DFT results

AgAl intermetallic [P-3m1, No. 164] by EAM (force field) (remark: doubtful: it relaxed to a cell whose proportions differ from the given one's by over 8%) → V/N 17 Å³/atom; vs experiment: AgAl (R-3m): volume = 17.18 Å³/atom (diffraction)
Hf2TaC2N [P3m1, No. 156] by r²SCAN → DOS within ~0.2 eV of E_F 0.248 states/eV per atom, Hill shear modulus 188.8 GPa, polycrystalline Young's modulus (Hill) 461.5 GPa, stiffness matrix element C11 519.7 GPa, stiffness matrix element C12 148.3 GPa, stiffness matrix element C13 162.1 GPa
wurtzite AlN, uniaxial strain ε = -1.5% along [11-20] by rSCAN → computed smallest valence-to-conduction band gap at the same k-point 5.079 eV; vs experiment: unstrained AlN (wurtzite, P63mc): band gap = 6.2 eV (300 K, direct)
rock-salt BaTe by GGA-PBEsol → Hill shear modulus 17.79 GPa, polycrystalline Young's modulus (Hill) 45.06 GPa, stiffness matrix element C11 78.55 GPa, stiffness matrix element C12 8.97 GPa, stiffness matrix element C44 10.95 GPa, Poisson's ratio (Voigt–Reuss–Hill average) 0.267
RbBiS2 (rubidium bismuth sulfide) [R-3m, No. 166] by optB88-vdW → V/N 30 Å³/atom
Pd [Fm-3m], -3% biaxial strain in the (001) plane, other dimensions held by GGA-PBEsol → ab-plane ρ × λ 3.758 10⁻¹⁶ Ω m², ρλ along the c-axis 3.809 10⁻¹⁶ Ω m², strain-induced change in total energy 38.85 meV atom⁻¹, direction-averaged in-plane stress σ_ip (positive for tension) -15.62 GPa
ScMg4 [I4/m] by GGA-PBEsol → wavenumber of the lowest-lying optical phonon at the Brillouin zone centre (negative if imaginary) 153.0 cm-1
wurtzite CdTe [P63mc] by GGA-PBEsol → wavenumber of the lowest-lying optical phonon at the Brillouin zone centre (negative if imaginary) 27.47 cm-1, direction-averaged lattice contribution to the thermal conductivity at 300 K 5.212 W/mK, lattice thermal conductivity perpendicular to the c axis at 300 K 5.044 W/mK, mean phonon thermal conductivity κ_ph at 300 K, excluding phonon-isotope scattering 5.295 W/mK; vs experiment: CdTe (sphalerite, F-43m): thermal conductivity = 5.85 W/(m K) (300 K); CdTe (zincblende, F-43m): thermal conductivity = 0.06 W/(cm K)
fcc Ca [Fm-3m], at 0.5 GPa by r²SCAN → DOS within ~0.2 eV of E_F 1.156 states/eV per atom, mean carrier speed at the Fermi energy 4.364 10⁵ m/s, polarization-averaged intraband plasma energy 4.594 eV, directionally averaged resistivity–mean free path product 12.58 10⁻¹⁶ Ω m²
TiS2 (titanium sulfide) [I41/amd, No. 141] by GGA-PBEsol (remark: doubtful) → DOS within ~0.2 eV of E_F 0.254 states/eV per atom
rock-salt SnAs [Fm-3m, No. 225], +2% strain along the [001] axis, no transverse cell relaxation by PBEsol+SOC → DOS within ~0.2 eV of E_F 0.319 states/eV per atom, mean carrier speed at the Fermi energy 14.58 10⁵ m/s
B2 MgAg, external pressure of 2.5 GPa by DFT-LDA → V/N 16 Å³/atom; vs experiment: MgAg (Pm-3m) at ambient pressure: volume = 18.00 Å³/atom (diffraction)